Q: What does GGA-PBEsol give for Bi₂SbS₃ (P-3m1)?
A: The atomic volume is 23.4 Å^3/atom.

Task: estimate the LDA result for LuN (Fm-3m) (+1.6% biaxial strain in the (001) plane).
Answer: atomic volume 13.0 Å^3/atom
Experimentally, unstrained LuN (Fm-3m) has a volume of 13.53 Å³/atom (diffraction).

Task: estimate the MACE-MPA-0 (machine-learned potential) result for Zr₂OsCo₃ (R-3m).
Answer: atomic volume 14.7 Å^3/atom

Task: estimate the optB88-vdW result for L12 TiPd₃ (Pm-3m).
Answer: atomic volume 15.1 Å^3/atom
Experimentally, it has a volume of 13.94 Å³/atom (diffraction).

Task: estimate the PET-OMat-S (machine-learned potential) result for PbSiC2 (P3m1) (-2% biaxial strain in the (0001) plane).
Answer: atomic volume 13.9 Å^3/atom

Q: What does GGA-PBEsol give for ordered BaZr₀.₅Ti₀.₅O₃ (P4/mmm) (at 12 GPa)?
A: The atomic volume is 12.9 Å^3/atom.

Task: estimate the GGA-PBE result for ordered In₀.₇₅Al₀.₂₅Sb (Pm) (-2% uniaxial strain along [100]).
Answer: atomic volume 34.5 Å^3/atom

Q: What does SevenNet-l3i5 (machine-learned potential) give for La₂PbTiO₆ (R-3)?
A: The atomic volume is 15.5 Å^3/atom.